formula & symmetry & system & lab value & method & remark & net spin moment [μB per atom] \\
\hline
RuCoBr6 & P-31m & - & - & r2SCAN+rVV10 & - & 0.6 \\
AlB2-type holmium diboride & - & -2% isotropic strain within the (0001) plane & HoB2 (P6/mmm): net moment 3 μB/atom (in a field of 5 T, at 2 K, by magnetisation, on a single crystal) & r2SCAN meta-GGA & - & 1.3 \\
AgCrSeTe & R3m, rhombohedral & - & - & HSE06 hybrid DFT & - & 0.8 \\
Hf$_{2}$CoPt$_{3}$Si$_{4}$ & P-4m2, tetragonal & - & - & DFT-LDA & - & 0.0 \\
La$_{2}$MnAlO$_{6}$ & P4/mmm, tetragonal & at a pressure of 16 GPa & - & SCAN & - & 0.3 \\
Ti$_{3}$Pb$_{3}$S$_{2}$O$_{2}$ & C2, monoclinic & - & - & GGA-PBE & - & 0.1 \\
La$_{2}$CoSiO$_{6}$ & P4/mmm, tetragonal & - & - & GGA-PBEsol & - & 0.2 \\
Ni3TeO6-type ScMn$_{2}$SbO$_{6}$ & - & - & - & DFT-LDA & not the ground state & 1.0 \\
Fe$_{5}$Mn$_{3}$Pt$_{2}$ & R-3m, rhombohedral & - & - & GGA-PBEsol & - & 1.8 \\
CoPt$_{2}$Ni & Cmmm, orthorhombic & +1.5% isotropic strain within the (100) plane & - & GGA-PBEsol & not the ground state & 0.0 \\
LuGdO$_{3}$ & P3m1, trigonal & - & - & LDA (VWN) & - & 1.4 \\
Fe$_{2}$PdNiB$_{2}$ & Cm, monoclinic & +2.25% shear, axes [100] and [010] & - & GGA-PBEsol & - & 0.7 \\
Ru$_{2}$Co & P-3m1, trigonal & - & - & vdW-DF-cx & - & 0.3 \\
Mn3Co3S8 & R-3m & +1.2% biaxial strain in the (0001) plane & - & GGA-PBE & - & 0.4 \\
Cr$_{4}$AlPbC$_{2}$ & P-6m2, hexagonal & with the lattice vectors of Cr$_{4}$AlGeC$_{2}$ & - & DFT-LDA & - & 0.1 \\
FeCoPdMn & Pmmm, orthorhombic & - & - & DFT-LDA & - & 2.1 \\